Simulation summary

CuV2O6 (C2/m, No. 12)
functional: DFT (PBE)
calculated Eg: 0.60 eV

AuNi6Al (P4/mmm, No. 123)
functional: DFT (PBEsol)
V/N: 11.5 Å3/atom

cubic SrTiO3 (Pm-3m)
functional: DFT (LDA)
calculated Eg: 1.82 eV
experimental value: band gap 3.2 eV (cubic perovskite)

Fe2PtPd (P4/mmm, No. 123), -2% biaxial strain parallel to (100)
functional: EAM (force field)
V/N: 12.8 Å3/atom

MgZn2S2Se (P3m1, No. 156)
functional: vdW-DF-C09
hole effective mass (harmonic mean over directions): 0.377 mₑ

ordered TiGe0.5Si1.5 (C2, No. 5)
functional: SevenNet-0 (machine-learned potential)
formation energy from the elements: -0.55 eV/atom

TaZn2 (P6_3/mmc, No. 194)
functional: TPSS
remark: doubtful
N(E) within ~0.4 eV of EF: 0.504 states/eV per atom

Al2NP (Pmn2_1, No. 31)
functional: DFT (LDA)
V/N: 14.2 Å3/atom

SrSnBr4 (P4/nmm, No. 129)
functional: rVV10
calculated Eg: 2.29 eV

Bi2O2Se (I4/mmm, No. 139), -4.5% [001] uniaxial strain, lateral dimensions fixed
functional: PBE+D3(BJ)
E_strain: 16.40 meV per atom
axial stress under uniaxial loading (tensile positive): -6.511 GPa

ordered Hg0.5Cd0.5S0.75Se0.25 (P3m1, No. 156)
functional: DFT (PBE)
remark: without LO-TO splitting
maximum zone-center phonon frequency (no LO-TO splitting): 266 cm⁻¹

ordered Ba0.5Ca0.5F2 (R-3m, No. 166), +0.75% biaxial strain parallel to (11-20)
functional: HSE06@PBE
calculated Eg: 8.60 eV

high-temperature hexagonal CsCuCl3 (P63/mmc)
functional: DFT (LDA)
remark: doubtful: the smearing may have much effect on the result
net magnetization: 0.19 μ_B/atom

Pd3Bi2Se2 (C2/m, No. 12), +1% biaxial strain parallel to (010)
functional: MACE-MPA-0 (machine-learned potential)
V/N: 22.9 Å3/atom

FeI2, sheet, +2% biaxial strain in its plane
functional: DFT (PBE)
remark: not the ground state
WF: 4.98 eV

Mg2AsI (R3m, No. 160)
functional: hybrid DFT (HSE06)
calculated smallest direct gap: 1.467 eV

4H-SiC, +2.4% [1-100] uniaxial strain
functional: non-SCC DFTB (tight binding)
lowest zone-centre optic mode frequency (negative when imaginary): 195.3 cm⁻¹

Ga4Al4N5P3 (Pm)
functional: LAK
calculated Eg: 0.17 eV

ordered Cd0.5Zn0.5SnO3 (R3, No. 146), +2.25% [0001] uniaxial strain
functional: DFT (PBEsol)
V/N: 12.2 Å3/atom

TaTiSi4 (F222)
functional: DFT (PBE)
V/N: 14.4 Å3/atom

cubic perovskite AlBiO3
functional: HSE06+D3(BJ)
calculated Eg: 2.73 eV

ZnFe2O4 (I41/amd), on the lattice of CdFe2O4
functional: DFT (PBEsol)
maximum site-projected spin moment: 3.779 μB
experimental value: unstrained ZnFe2O4 (Fd-3m): ordered moment 4 μB (for Fe, 4.2 K)

KScZr2O6 (Amm2)
functional: DFT (PBE)
calculated smallest direct gap: 3.783 eV

TaNbO5 (Pm), +1% uniaxial strain along [001]
functional: MACE-MPA-0 (machine-learned potential)
remark: doubtful
E_strain: 0.501 meV per atom
axial stress under uniaxial loading (tensile positive): 1.165 GPa

wurtzite InN (P6_3mc, No. 186), -1.2% biaxial strain parallel to (0001)
functional: PET-OMat-S (machine-learned potential)
V/N: 15.8 Å3/atom
experimental value: unstrained InN (P63mc): volume 15.39 Å³/atom (diffraction)

CoMo (Pm-3m, No. 221)
functional: r2SCAN+rVV10
remark: not the ground state; doubtful
Poisson's ratio (Voigt–Reuss–Hill average): 0.398

HfZr2Ti3N6 (Cm, No. 8), -1.5% biaxial strain parallel to (001)
functional: MACE-MPA-0 (machine-learned potential)
E_strain: 8.149 meV per atom
⟨σ∥⟩ (tension positive): -8.242 GPa

ordered Ga0.5Al0.5P0.5Sb0.5 (Pmm2, No. 25)
functional: DFT (PBEsol)
arithmetic mean of the Voigt and Reuss shear moduli: 37.14 GPa
VRH Young's modulus: 93.81 GPa
Poisson's ratio (Voigt–Reuss–Hill average): 0.263
Vickers hardness (empirical model): 5.608 GPa
longitudinal sound velocity vl (polycrystalline): 5.209 km/s

SnSSe (Cm, No. 8)
functional: r2SCAN+rVV10
calculated smallest direct gap: 1.074 eV

SnSi2 (P6/mmm, No. 191), at p = 3 GPa
functional: DFT (PBEsol)
V/N: 18.5 Å3/atom

Ta3Nb2C5 (C2/m), +1% uniaxial strain along [010]
functional: DFT (r2SCAN)
V/N: 11.3 Å3/atom

Bi2RuAlO6 (P4/mmm, No. 123)
functional: DFT (r2SCAN)
N(E) within ~0.2 eV of EF: 0.333 states/eV per atom